DFT results

r2SCAN predicts that Fe3Pd [Fm-3m] has a V/N of 12.9 Å^3/atom. When Fe3Pd (Pm-3m) is measured, the volume is 13.91 Å³/atom (diffraction). r²SCAN+rVV10 gives GaSiS3 [P-31m] a hydrogenic acceptor ionization energy E_A of 174.2 meV, a hydrogenic acceptor radius of 3.3 angstrom and a static dielectric constant for point-charge screening of 12.5. r2SCAN gives Y4Co4Ga [C2/m] a bulk modulus B_0 of 79 GPa. r²SCAN+D4 gives Sb2TeSe2 [R-3m] a formation energy of -0.19 eV atom⁻¹. r²SCAN+U predicts that Fe3CrV4O16 [C2] has a formation energy of -2.13 eV atom⁻¹. r²SCAN+rVV10 gives a (111)-oriented AlSbI6 surface [C2/m] a surface energy σ of 0.14 J/m2. r2SCAN predicts that YMgSn2 [I-42m] has a shear modulus of elasticity of 42 GPa and an E of 103 GPa. r²SCAN+rVV10 gives Sm10Te19 [P42/n] a V/N of 30.3 Å^3/atom.